Calculated properties

[HISS] tetragonal Cu4Y2As5 (No. 139), uniaxial strain ε = +1.6% along [110]: computed band gap = 0.0 eV
[HSE06] tetragonal ZnSr4 (No. 139), +2.4% biaxial strain in (100), no Poisson relaxation: computed band gap = 0.0 eV
[GFN1-xTB (tight binding)] monoclinic SnTi2ZrS8 (No. 3) (remark: doubtful: it relaxed to a cell whose proportions differ from the given one's by over 8%): computed band gap = 0.0 eV
[MVS] Ti5Si (Cmmm), at 5 GPa: computed band gap = 0.0 eV
[MS2] tetragonal SnSr2O4 (No. 138): computed band gap = 3.3 eV [measured: SnSr2O4 (Cmce): optical gap = 4.6 eV (roughly, at an unstated temperature, by optical absorption)]
[evGW0@r²SCAN] CsKO8BrCl (R3m): computed band gap = 8.7 eV
[HSE12s] trigonal PtHf2Zr2Se10 (No. 156): computed band gap = 0.6 eV
[HSE06] trigonal RhSrO6Br (No. 149): computed band gap = 2.6 eV
[TASK] monoclinic NbOCl2 (No. 12): computed band gap = 1.1 eV
[HSE06] trigonal W2TiCr2N5 (No. 156), +1% isotropic strain within the (0001) plane: computed band gap = 0.0 eV
[evGW0@PBEsol] tetragonal Ga4Pb4GeS12 (No. 114): computed band gap = 3.1 eV [measured: band gap = 2.28 eV (optical absorption edge)]
[HSE06] rhombohedral CuNa5As2 (No. 166): computed band gap = 1.0 eV
[HSE06] Na2CO3 (P63/mmc), -1.5% biaxial strain in the (0001) plane: computed band gap = 5.0 eV
[HSE06] rhombohedral GeSb6S10 (No. 166), +1.5% isotropic strain within the (0001) plane: computed band gap = 0.8 eV
[LDA] triclinic C3Se8 (No. 2), at a pressure of 1.5 GPa: computed band gap = 0.8 eV
[PBEsol+DMFT] triclinic C14H22CuN4 (No. 2), at a pressure of 1 GPa: computed band gap = 0.9 eV
[M06-2X] monoclinic Al7GaP2As6 (No. 6), -2% isotropic strain within the (100) plane: computed band gap = 4.0 eV
[PBE0] monoclinic Nb2PdO6 (No. 12) (remark: doubtful: a missing or small moment may come from starting with too little spin, or none): computed band gap = 2.7 eV
[r²SCAN] trigonal Ga2AlCu3Te6 (No. 157): computed band gap = 0.0 eV
[HSE06] trigonal NbHfS3Te (No. 156), uniaxial strain ε = +1.5% along [1-100]: computed band gap = 0.0 eV
[HISS+SOC] CaO (Pm-3m): computed band gap = 5.4 eV [measured: CaO (Fm-3m): band gap = 7.03 eV]
[PBEsol] orthorhombic BiAl2IrO8 (No. 65), constrained to the IrIn2BiO8 lattice: computed band gap = 0.0 eV
[HSE06] SnZrSSe3, 2D sheet, εyy = +2%, other strain components zero, y in-plane and ⊥ shortest lattice vector: computed band gap = 0.9 eV
[HSE12s] tetragonal RuMoNb2 (No. 123): computed band gap = 0.0 eV
[HSE06] LiAg2PSe4 (I-4), on the lattice of LiAg2SbSe4: computed band gap = 1.7 eV
[HSE06] tetragonal CsHI2 (No. 140), uniaxial strain ε = -0.5% along [100]: computed band gap = 4.8 eV
[AM05] triclinic SnZn2Ag4SiO8 (No. 1), -2.4% biaxial strain in (100), no Poisson relaxation: computed band gap = 0.2 eV
[MVS] tetragonal Ga2In3P4As (No. 119), at a pressure of 1.5 GPa: computed band gap = 1.9 eV
[HSEsol] Sc2OsCu (P4/mmm): computed band gap = 0.0 eV
[LDA] trigonal PbMg2Cl6 (No. 162), +1.5% isotropic strain within the (0001) plane: computed band gap = 3.9 eV
[GLLB-SC] orthorhombic LiSbS2 (No. 62), at a pressure of 3 GPa: computed band gap = 2.9 eV
[DD-RSH-CAM] monoclinic C2H6O6 (No. 14), at a pressure of 3 GPa: computed band gap = 8.4 eV